DFT results

Formula; Symmetry; observed; Functional; Remark; Calculated bandgap [eV]
Mg2SeS; Pna21; -; DFT-HSE06; -; 4.03
LiCu5Al6Si11P20Se4; P1; -; DFT-HSE06; -; 2.02
CsLiBe2I4Br2; P1; -; GW (G0W0@r2SCAN); -; 6.39
HBO2; C2; -; TASK; -; 8.85
Pr2ZnNiO6 (praseodymium zinc nickel oxide); P2_1/c; -; DFT-r2SCAN; 4f levels left out; 1.31
BeTeO4; I-4; -; DFT-HSE06; -; 4.92
β-BiI; -; band gap 0.09 eV (ARPES); DFT-HSE06; -; 1.12
Pb4Lu2O7 (lead lutetium oxide); Iba2; -; r2SCANh; -; 3.51
Mg2Pd3O8 (magnesium palladium oxide); C2/m; -; r2SCAN+rVV10; -; 1.37
Cs4Hg3Cd3Te6S2; C2; -; DFT-HSE06; -; 2.13
HgIn2Te3Se; P2_12_12_1; -; DFT-HSE06; -; 0.90
MnGeN2; I-42d; MnGeN2 (Pna21): band gap 2.5 eV (powder, diffuse reflectance); DFT-HSE06; -; 2.66
Te7S; P3_221; -; DFT-HSE06; -; 0.68
IrSiTe; P2_1/c; -; HSEsol; -; 1.63
InSb3Te6; P2_1/m; -; DFT-HSE06; -; 0.34
YTiRuO6 (yttrium titanium ruthenium oxide); C2/m; -; DFT-HSE06; -; 2.71
Be3SiAs2Te2; P-4m2; -; DFT-r2SCAN; -; 0.88
LiAgCdSnSe4; Pc; -; DFT-HSE06; -; 1.74
HfWRe2N6 (hafnium tungsten rhenium nitride); Amm2; -; DFT-HSE06; -; 0.43
Mg3ZnSi3As6Se; R3; -; r2SCANh; -; 2.51
intermetallic Ca9Pd; Pnma; -; DFT-r2SCAN; -; 0.00
Cu9Be4AuSi4B2S20; I-4; -; DFT-HSE06; -; 2.95
GaSiSe; R-3m; -; HSE06 with spin-orbit coupling; -; 1.54
ScSe2S; Cmcm; -; r2SCAN+rVV10; -; 0.00